Simulation summary

Within r2SCAN, body-centered cubic Pt is found to have a N(E_F) of 0.922 states/eV per atom and an average electron speed at the Fermi level of 7.440 10⁵ m/s.
Within r2SCAN, ordered Si0.5Sn0.5 (P63mc, No. 186) is found to have a frequency of the lowest Γ-point optical mode (negative values denote imaginary frequencies) of 52.41 cm^-1.
Within r2SCAN, MgLa2VO6 (R-3, No. 148) is found to have a magnetization M of 0.10 μ_B/atom.
Within PBE, In2O3 (P-421c, No. 114) is found to have a volume of 16.2 Å^3/atom. In the lab, In2O3 (R-3c) shows a volume of 12.61 Å³/atom (diffraction).
Ge2ZrNbO6 (P4/mmm, No. 123) was studied in PBE, where its volume equals 13.5 Å^3/atom.
Within WC, HfMoN2 (P-6, No. 174) (+2% uniaxial strain along [0001]) is found to have an electronic DOS in a window of about ±0.4 eV centered on the Fermi energy of 0.205 states/eV per atom, a strain energy E_s of 7.456 meV per atom and a uniaxial normal stress (compression negative) of 10.25 GPa.
Mg2Co3Ni3C2 (P-4m2) was studied in MACE-MPA-0 (machine-learned potential) (remark: without LO-TO splitting), where its highest-frequency Γ mode without LO–TO splitting equals 520 cm^-1.
Within PBEsol, KTaO3 (Pm-3m) (-1% biaxial strain in the (001) plane) (remark: doubtful) is found to have a hole conductivity effective mass (directional harmonic mean) of 1.428 m₀.
Within PBE, VFeC (P3m1, No. 156) is found to have a magnetization M of 0.33 μ_B/atom.
Within HSE06@PBE, wurtzite MgTe (P63mc) (-1.5% biaxial strain in the (0001) plane) is found to have a calculated energy gap of 3.29 eV. When unstrained MgTe (β, wurtzite, P63mc) is measured, the band gap is 3.49 eV (direct).
Within PBEsol, MnBi (P63/mmc, No. 194) (-1.2% biaxial strain in the (0001) plane) is found to have an electronic DOS in a window of about ±0.2 eV centered on the Fermi energy of 0.506 states/eV per atom, an average electron speed at the Fermi level of 5.427 10⁵ m/s, a spin polarization P close to the Fermi level of 1.23 %, a largest on-site spin moment of 3.248 μB and a half-trace of the in-plane stress tensor (compression negative) of -1.506 GPa. Experimentally, MnBi (P63/mmc) has an ordered moment of 3.9 μB (for Mn, at 5 K, by neutron diffraction, on a single crystal).
GaAlP2 (P-4m2) (at 1.5 GPa) was studied in r2SCAN, where its unit-cell parameter a equals 3.846 Å, its unit-cell parameter c equals 5.433 Å, its ρ equals 3.278 g/cc, its avg. NN distance r_NN equals 2.354 Å, its min. P–1NN distance equals 2.354 Å and its maximum first-shell P–neighbour separation r_max equals 2.354 Å.
Within PBEsol, Pb2Hg3SeTe4 (Imm2, No. 44) (+2.4% shear strain between [001] and [100]) is found to have a strain energy E_s of 0.418 meV per atom and a shear stress τ of 0.161 GPa.
Within EAM (force field), L10 AuCu (+0.5% biaxial strain in the (001) plane) is found to have a strain energy E_s of 0.282 meV per atom and a half-trace of the in-plane stress tensor (compression negative) of 0.635 GPa.
Mg6LuHf (P-6m2, No. 187) was studied in r2SCAN+rVV10, where its electronic DOS in a window of about ±0.2 eV centered on the Fermi energy equals 0.561 states/eV per atom.
InAuPdSn (P3m1, No. 156) was studied in PBEsol, where its ρ equals 10.72 g/cc, its avg. NN distance r_NN equals 2.734 Å, its unit-cell parameter a equals 4.186 Å and its mean distance between the palladium site and the 8 closest atoms equals 2.738 Å.
MgSc4CdAl2 (R-3m, No. 166) was studied in LDA, where its frequency of the lowest Γ-point optical mode (negative values denote imaginary frequencies) equals 89.43 cm^-1.
Within rev-vdW-DF2, PbSnCSe (P3m1, No. 156) is found to have a volume of 25.2 Å^3/atom.
wurtzite ZnTe was studied in PBE+D3(BJ) (remark: without LO-TO splitting), where its highest-frequency Γ mode without LO–TO splitting equals 188 cm^-1. In experiments on ZnTe (zinc blende, F-43m), the highest zone-centre phonon is 177 cm⁻¹ (single crystal, 300 K, off-resonance Raman).
B2Nb2SO7 (Cm, No. 8) (-1% biaxial strain in the (010) plane) was studied in PBEsol, where its volume equals 9.8 Å^3/atom.
WMo2 (P-3m1, No. 164) (+1.2% biaxial strain in the (0001) plane) was studied in r2SCAN, where its volume equals 16.0 Å^3/atom.
Within PBEsol, Ba2SrTi3O9 (P4mm) is found to have a unit-cell parameter a of 3.939 Å, a unit-cell parameter c of 11.96 Å, a ρ of 5.814 g/cc, an avg. NN distance r_NN of 2.085 Å, a min. O–1NN distance of 1.835 Å and a maximum first-shell O–neighbour separation r_max of 1.974 Å.
Within SevenNet-l3i5 (machine-learned potential), TiO (P63/mmc, No. 194) is found to have a relative energy vs. the C2/m polymorph of 42.20 meV per atom.
ordered Sn0.125Ge0.125Si0.75 (P-42m, No. 111) (at 3 GPa) was studied in PBEsol, where its volume equals 21.2 Å^3/atom.